When IrAs3 (Im-3) is measured, the bulk modulus is 150 GPa (skutterudite). According to PBE0, IrAs3 (space group Im-3) has a bulk modulus of 153 GPa. At the optB88-vdW level, D03 GaFe3 shows a bulk modulus of 176 GPa. Measurements on TiC (Fm-3m) find a bulk modulus of 242 GPa (NaCl structure, from elastic constants). According to BLYP, rock-salt titanium carbide has a bulk modulus of 233 GPa. In experiments on Al2O3 (R-3c), the bulk modulus is 254 GPa. At the revPBE+D3 level, α-alumina shows a bulk modulus of 238 GPa. Experimentally, BaMoO4 (I41/a) has a bulk modulus of 56 GPa (scheelite, high-pressure synchrotron powder X-ray diffraction). At the RPBE, under hydrostatic pressure level, scheelite-type BaMoO4 (space group I41/a) shows a bulk modulus of 46 GPa. In experiments on Nb2SnC (P63/mmc), the bulk modulus is 180 GPa (MAX phase). At the vdW-DF3-opt2 level, niobium tin carbide MAX phase shows a bulk modulus of 170 GPa. At the BLYP level, TiBi12O20 (space group I23) shows a bulk modulus of 37 GPa. At the DFT-LDA level, Ca2Fe2O5 (space group Pnma) shows a bulk modulus of 141 GPa. In the lab, YS (Fm-3m) shows a bulk modulus of 96.95 GPa (single crystal, from ultrasonic single-crystal elastic constants). At the PBE+D3 level, rock-salt yttrium monosulfide (space group Fm-3m) shows a bulk modulus of 102 GPa. Measurements on CuInTe2 (I-42d) find a bulk modulus of 45 GPa (at room temperature). According to HSEsol, CuInTe2 (space group I-42d) has a bulk modulus of 52 GPa. Measurements on SiC (F-43m) find a bulk modulus of 210 GPa (cubic, polycrystal, 293 K). According to revPBE+D3, 3C-SiC (space group F-43m) has a bulk modulus of 225 GPa. As measured, NiS (P63/mmc) has a bulk modulus of 156 GPa (NiAs type, diamond-anvil powder XRD). According to optB86b-vdW, hexagonal nickel(II) sulfide has a bulk modulus of 145 GPa. When Mg10Si3O14(OH)4 (superhydrous phase B, Pnnm) is measured, the bulk modulus is 142.6 GPa (300 K, pressure derivative 5.8, quartz pressure standard, diamond anvil cell compression). At the revTPSS level, Mg10Si3O14(OH)4 (space group Pnn2) shows a bulk modulus of 145 GPa. In the lab, TbB4 (P4/mbm) shows a bulk modulus of 176.1 GPa (powder, 295 K, diamond-cell XRD to 10 GPa). At the r2SCAN meta-GGA level, terbium tetraboride (TbB4) (space group P4/mbm) shows a bulk modulus of 186 GPa. Experimentally, Al2Mg3Si3O12 (Ia-3d) has a bulk modulus of 165 GPa (pyrope, powder, 298 K, Birch fit with B' fixed at 5, high-pressure X-ray diffraction). At the HSE06 hybrid DFT level, Al2Mg3Si3O12 garnet shows a bulk modulus of 172 GPa. When ZnSnP2 (I-42d) is measured, the bulk modulus is 69.4 GPa (chalcopyrite, 298 K). According to r²SCAN, Reuss's bound at 300 K, chalcopyrite zinc tin phosphide has a bulk modulus of 72 GPa. As measured, Al2Ca3Si3O12 (Ia-3d) has a bulk modulus of 167.8 GPa (grossular garnet, 298 K, adiabatic, near end-member composition, resonance). According to PET-OMat, Reuss's bound at 300 K, on a structure that the potential relaxed and DFT didn't, Al2Ca3Si3O12 (space group Ia-3d) has a bulk modulus of 146 GPa. As measured, LiLuF4 (I41/a) has a bulk modulus of 85 GPa (scheelite, 298 K, Birch-Murnaghan fit, synchrotron powder XRD). At the RPBE level, lithium lutetium fluoride (LiLuF4) (space group I41/a) shows a bulk modulus of 72 GPa. According to AM05, potassium tetracyanozincate (K2Zn(CN)4) (space group Fd-3m) has a bulk modulus of 15 GPa. Experimentally, AuCu3 (Pm-3m) has a bulk modulus of 152 GPa. At the PBE+D3 level, auricupride (AuCu3) shows a bulk modulus of 167 GPa. In experiments on Tb (P63/mmc), the bulk modulus is 38.4 GPa (298 K). At the rVV10 level, hcp Tb (space group P63/mmc) shows a bulk modulus of 42 GPa. In the lab, RuO2 (Pa-3) shows a bulk modulus of 399 GPa (cubic Pa-3). According to SCAN, ruthenium dioxide (RuO2) (space group Pa-3) has a bulk modulus of 275 GPa. Measurements on BaS (Fm-3m) find a bulk modulus of 55.1 GPa (high-pressure X-ray diffraction). According to r2SCAN meta-GGA, rock-salt barium sulfide (space group Fm-3m) has a bulk modulus of 44 GPa. In experiments on TbN (Fm-3m), the bulk modulus is 176 GPa (high-pressure X-ray powder diffraction to 43 GPa). According to revPBE+D3, terbium nitride (TbN) (space group Fm-3m) has a bulk modulus of 166 GPa.